DFT-r2SCAN run on orthorhombic GeO4W (No. 52) finished: cell volume per atom = 13.2 Å³ per atom
MACE-MPA-0 (machine-learned potential) run on trigonal BaSn2SrZn2 (No. 164) finished: E_form = -0.52 eV atom⁻¹
DFT-HSE06 run on cubic BiP3Y4 (No. 221) finished: E_form = -1.54 eV atom⁻¹
BEEF-vdW run on orthorhombic BaGe2Ru2 (No. 70), under 6 GPa pressure finished: density of states within about 0.2 eV of the Fermi energy = 0.273 states/eV per atom
DFT-HSE06 run on tetragonal Bi2NiSc (No. 129), under 2 GPa pressure finished: density of states within about 0.2 eV of the Fermi energy = 0.394 states/eV per atom
DFT-r2SCAN run on monoclinic Li3MgPt4Zn4 (No. 8) finished: volumetric mass density = 10.80 g cm⁻³, mean nearest-neighbour distance = 2.625 Å, lattice constant a = 5.661 Å, cell length b = 8.618 Å, unit-cell parameter c = 6.996 Å, conventional unit-cell parameter β = 101.6 °
DFT-r2SCAN run on orthorhombic Co2FeHf2 (No. 71) (remark: doubtful: it includes the strain energy of another functional's geometry) finished: E_form = -0.23 eV atom⁻¹
GFN1-xTB (tight binding) run on tetragonal AsIn2P (No. 123), +1.5% shear deformation between [001] and [110] finished: E(ε) − E(0) = 0.114 meV atom⁻¹, tangential stress = 0.145 GPa
r2SCAN+D3(BJ) run on C18H12N2O2 (P-1) finished: theoretical band gap E_g = 1.32 eV [observed: C18H12N2O2 (P-1): optical gap = 2.1 eV (film, UV-Vis absorption onset)]
DFT-r2SCAN run on rhombohedral HfNb3O8 (No. 166), under biaxial strain of +2% in the (0001) plane, other dimensions fixed finished: mean nearest-neighbour distance = 2.138 Å, distance from hafnium to the closest atom in its first coordination shell = 2.182 Å, longest Hf–X distance (X = first-shell neighbor) = 2.231 Å
PET-OMat-S (machine-learned potential) run on Sc4Ag2MgAl (R-3m) finished: cell volume per atom = 20.9 Å³ per atom
DFT-HSE06 run on LiAlSnSe4 (I-4) finished: theoretical minimum direct band gap = 2.729 eV, median of the optical transition energies = 6.423 eV
DFT (LDA) run on rhombohedral In2S3Sn3Te3 (No. 160), at the lattice parameters of In2Ge3S3Te3 finished: density of states within about 0.4 eV of the Fermi energy = 0.308 states/eV per atom
DFT-PBEsol run on tetragonal Ba2BiCu4Sn3 (No. 115), under biaxial strain of +2% in the (100) plane, other dimensions fixed (remark: doubtful) finished: density of states within about 0.2 eV of the Fermi energy = 0.548 states/eV per atom
AM05 run on LaCu2AsP (Cmmm) finished: density of states within about 0.4 eV of the Fermi energy = 0.362 states/eV per atom
MACE-MPA-0 (machine-learned potential) run on Nb3W3Mo2 (Cmm2) finished: E_form = -0.04 eV atom⁻¹
DFT-PBEsol run on LiLu2NbO6 (P21/c) finished: lattice constant a = 5.225 Å, cell length b = 5.507 Å, unit-cell parameter c = 9.280 Å, volumetric mass density = 7.944 g cm⁻³, mean nearest-neighbour distance = 2.023 Å, conventional unit-cell parameter β = 121.3 °
DFT-PBEsol run on orthorhombic Cd5Cu (No. 65) finished: cell volume per atom = 19.0 Å³ per atom
DFT-r2SCAN run on monoclinic HfMoO6Zr (No. 8) finished: largest on-site spin moment = 1.750 Bohr magnetons
DFT-r2SCAN run on tetragonal Cu3Ge (No. 139) finished: density of states within about 0.2 eV of the Fermi energy = 0.248 states/eV per atom, ⟨v_F⟩ = 8.945 10⁵ m/s
HSE12s run on trigonal O2Pu2Se (No. 164) finished: largest on-site spin moment = 4.363 Bohr magnetons
PBEsol+DMFT run on anti-CdI2-type OTi2 finished: largest paramagnetic-state d-shell local moment at long times = 0.067 Bohr magnetons, maximum short-time (τ = 0) d-shell moment = 1.575 Bohr magnetons, mass enhancement factor = 1.225
DFT-PBEsol run on cubic LiLuNiSi (No. 216) finished: cell volume per atom = 13.9 Å³ per atom
DFT-r2SCAN run on hexagonal AuBiCa (No. 186), (0001) biaxial strain, ε = -1.5% finished: reflectance (589 nm) = 50.55 %, RI at 589 nm = 4.296, imaginary part of the refractive index at 589 nm = 2.590, RI at 193 nm = 1.383, imaginary part of the refractive index at 193 nm = 1.950